Simulation summary

HSE06 hybrid DFT gives ordered Hf0.5Ti0.5Te2 (P2/m, no. 10) a calculated band gap of 0.0 eV.
HSE06 hybrid DFT predicts that hcp ruthenium (P6_3/mmc, no. 194) (+1.6% biaxial strain parallel to (0001)) has a density of states within about 0.2 eV of the Fermi level of 0.587 states/eV per atom, a mean Fermi velocity of 9.017 10⁵ m/s, an energy relative to the unstrained cell of 14.39 meV/atom and a mean in-plane stress, positive in tension of 11.25 GPa.
DFT (PBEsol) gives In4SiS3 (P2/c, no. 13) a volume of 21 Å³/atom.
HSE06 hybrid DFT gives TiIr (P4/mmm) (-1.6% uniaxial strain along [110]) a volume of 15 Å³/atom. In the lab, unstrained TiIr (P4/mmm) shows a volume of 15.21 Å³/atom (diffraction).